Computed values

Calculations on TbYIn2Al4 [P4/mmm] with DFT (r2SCAN) yield a volume per atom of 20.8 Å^3/atom. With PET-OMAD-S (machine-learned potential), we obtain for HgBe4S2Te3 [R3m] a volume per atom of 20.6 Å^3/atom. Calculations on Fe3Pt [P2/m] with DFT-LDA yield a volume per atom of 12.2 Å^3/atom. When Fe3Pt (Pm-3m) is measured, the volume is 12.97 Å³/atom (diffraction). With DFT (PBEsol), we obtain for Pb2RuTaO6 [P4/mmm] (under 5 GPa) a volume per atom of 12.4 Å^3/atom. Calculations on Mn4AlC2As [P-6m2] (no spin) with HSE03 yield a volume per atom of 10.4 Å^3/atom. With r2SCAN+rVV10, we obtain for C8H24Cl2CuN4O8 [P-1] a volume per atom of 8.4 Å^3/atom. Experiment gives it a volume of 9.29 Å³/atom (297 K, diffraction). Calculations on CaCrF6 [R-3m] with DFT (r2SCAN) yield a volume per atom of 11.6 Å^3/atom. In the lab, CaCrF6 (R-3) shows a volume of 14.54 Å³/atom (diffraction). Calculations on TiNiCo6 [P4/mmm] (ordered, space group P4/mmm, 67% unlike pairs) with EAM (force field) yield a volume per atom of 11.8 Å^3/atom. Calculations on InAl2C [P6_3/mmc] with rMS-RPBEl yield a volume per atom of 15.0 Å^3/atom. Calculations on LuCo5 [P6/mmm] with PET-OMat-S (machine-learned potential) yield a volume per atom of 13.4 Å^3/atom. With mBEEF, we obtain for Ta3Os [Pm-3n] (uniaxially strained by -0.75% along [110]) a volume per atom of 16.3 Å^3/atom. Calculations on Ti12CO3N2 [Cmm2] (under 7.5 GPa) with DFT (r2SCAN) yield a volume per atom of 11.9 Å^3/atom.